According to r2SCAN+rVV10, Heusler FeCo₂In has a density of states within about 0.2 eV of the Fermi level of 0.645 states/eV per atom, a mean Fermi velocity of 3.722 10⁵ m/s, a spin polarisation near the Fermi level of -47.96 % and a largest spin moment on one atom of 3.058 μB.
At the HISS level, orthorhombic Ca₂Au (#64) (under uniaxial strain of +1% in the [100] direction) shows a density of states within about 0.2 eV of the Fermi level of 0.580 states/eV per atom.
According to M06-SX, hexagonal SrCuSn (#194) (keeping the SrCuGe lattice) has a density of states within about 0.2 eV of the Fermi level of 0.281 states/eV per atom.
At the HSEsol level, orthorhombic HfVW₂ (#65) shows a density of states within about 0.2 eV of the Fermi level of 0.759 states/eV per atom and a mean Fermi velocity of 4.703 10⁵ m/s.
At the r²SCAN level, hexagonal ordered Zr₂BTe₀.₅Se₀.₅ (#187) shows a density of states within about 0.2 eV of the Fermi level of 0.459 states/eV per atom.
At the r²SCAN level, tetragonal AgPd₅Al₄ (#123) shows a density of states within about 0.2 eV of the Fermi level of 0.308 states/eV per atom.
At the r2SCAN+SOC level, tetragonal Fr₂ZnF₅ (#123) (under uniaxial strain of +1% in the [110] direction) (remark: doubtful: the average over energy may be far from the value at the Fermi level itself, and can even change the other way) shows a density of states within about 0.2 eV of the Fermi level of 0.885 states/eV per atom.
At the HSE06 level, Sn2Si3C4Ge (P3m1) (+0.5% uniaxial strain along [11-20]) shows a density of states within about 0.2 eV of the Fermi level of 0.080 states/eV per atom, an energy relative to the unstrained cell of 0.300 meV/atom and a uniaxial stress, positive in tension of 1.070 GPa.
According to r²SCAN, LaAgGa2 (R-3m) has a density of states within about 0.2 eV of the Fermi level of 0.413 states/eV per atom and a mean Fermi velocity of 6.047 10⁵ m/s.
At the LDA level, orthorhombic PtCu₂Al₃ (#65) shows a density of states within about 0.2 eV of the Fermi level of 0.260 states/eV per atom.
According to HSE06, hexagonal ScTe (#194) (biaxially strained by -0.8% in the (0001) plane) has a density of states within about 0.2 eV of the Fermi level of 0.435 states/eV per atom, an energy relative to the unstrained cell of 0.873 meV/atom and a mean in-plane stress, positive in tension of -0.679 GPa.
At the OFR2 level, tetragonal WAl₃ (#123) (remark: doubtful) shows a density of states within about 0.2 eV of the Fermi level of 0.483 states/eV per atom and a mean Fermi velocity of 5.800 10⁵ m/s.
At the r2SCAN+D3(BJ)-ATM level, white tin (Sn) (biaxially strained by -1.2% in the (100) plane) shows a density of states within about 0.2 eV of the Fermi level of 0.426 states/eV per atom, a mean Fermi velocity of 13.60 10⁵ m/s, a Drude plasma energy (mean over directions) of 9.228 eV, a resistivity times mean free path, ρλ (mean over directions) of 8.562 10⁻¹⁶ Ω m², an energy relative to the unstrained cell of 1.220 meV/atom and a mean in-plane stress, positive in tension of -1.022 GPa.
At the HSE06 level, trigonal ordered GaAs₀.₂₅Sb₀.₇₅ (#156) shows a density of states within about 0.2 eV of the Fermi level of 0.014 states/eV per atom.
At the PBEsol level, tetragonal La₂PSe (#123) shows a density of states within about 0.2 eV of the Fermi level of 0.384 states/eV per atom, a mean Fermi velocity of 6.627 10⁵ m/s, a shear modulus (Hill average) of 44.06 GPa, a Young's modulus (Hill average) of 111.7 GPa, an elastic constant C11 of 134.6 GPa and an elastic constant C12 of 80.91 GPa.
According to OFR2, TiRhNiCu (Pmmm) has a density of states within about 0.2 eV of the Fermi level of 0.272 states/eV per atom and a mean Fermi velocity of 2.976 10⁵ m/s.
At the r2SCAN+SOC level, body-centered tetragonal In (biaxially strained by +3% in the (100) plane) shows a density of states within about 0.2 eV of the Fermi level of 0.418 states/eV per atom, a mean Fermi velocity of 15.93 10⁵ m/s, a Drude plasma energy (mean over directions) of 10.28 eV, a resistivity times mean free path, ρλ (mean over directions) of 7.654 10⁻¹⁶ Ω m² and a mean in-plane stress, positive in tension of 1.883 GPa. In experiments on unstrained In (I4/mmm), the plasma energy is 10.9 eV (unrestricted Drude plus two-Lorentz fit).
At the HSE06 level, orthorhombic V₄ReMo₃ (#69) shows a density of states within about 0.2 eV of the Fermi level of 0.538 states/eV per atom.
At the BEEF-vdW level, cubic MgScAuCu (#216) shows a density of states within about 0.2 eV of the Fermi level of 0.653 states/eV per atom and a mean Fermi velocity of 5.332 10⁵ m/s.
At the PBEsol level, tetragonal ScRhAu₂ (#123) shows a density of states within about 0.2 eV of the Fermi level of 0.167 states/eV per atom.
At the HSEsol level, D022 VPt₃ (#139) shows a density of states within about 0.2 eV of the Fermi level of 0.544 states/eV per atom, a spin polarisation near the Fermi level of 54.73 % and a largest spin moment on one atom of 1.761 μB. Experimentally, VPt3 (phase not stated) has an ordered moment of 1 μB (for V, 1.7 K, atomically ordered).
According to r2SCAN+SOC, trigonal In₂AlNAs₂ (#156) has a density of states within about 0.2 eV of the Fermi level of 0.077 states/eV per atom.
According to r²SCAN, tetragonal Hf₅BN₄ (#87) has a density of states within about 0.2 eV of the Fermi level of 0.243 states/eV per atom.
According to HSE06, orthorhombic WNi₂ (#63) has a density of states within about 0.2 eV of the Fermi level of 0.276 states/eV per atom.
According to r2SCAN+D3(BJ), 1T-PdSe₂ (under 1 GPa) has a density of states within about 0.2 eV of the Fermi level of 0.379 states/eV per atom and a mean Fermi velocity of 5.566 10⁵ m/s.
At the PBEsol level, trigonal Ti₂Zr₃WC₃ (#156) shows a density of states within about 0.2 eV of the Fermi level of 0.810 states/eV per atom.
At the LDA level, orthorhombic W₂Ru₅Ag (#38) shows a density of states within about 0.2 eV of the Fermi level of 0.809 states/eV per atom.
At the HSE06 level, monoclinic TaNbWAg₃ (#6) shows a density of states within about 0.2 eV of the Fermi level of 0.683 states/eV per atom.
At the HSE06 level, C15 NbCo₂ (#227) (under uniaxial strain of +3% in the [111] direction) shows a density of states within about 0.2 eV of the Fermi level of 0.899 states/eV per atom, an energy relative to the unstrained cell of 8.190 meV/atom and a uniaxial stress, positive in tension of 6.989 GPa.
At the WC level, hexagonal Ti₆HfAl (#187) (ε_biax = +1% in the (0001) plane, all other strains zero) shows a density of states within about 0.2 eV of the Fermi level of 0.955 states/eV per atom.
According to LAK, BaPd2P4 (I4/mmm) has a density of states within about 0.2 eV of the Fermi level of 0.266 states/eV per atom.
According to r²SCAN, zinc-blende Sn₀.₅Ge₀.₅ (biaxially strained by -1.5% in the (110) plane) has a density of states within about 0.2 eV of the Fermi level of 0.014 states/eV per atom, an energy relative to the unstrained cell of 5.338 meV/atom and a mean in-plane stress, positive in tension of -1.901 GPa.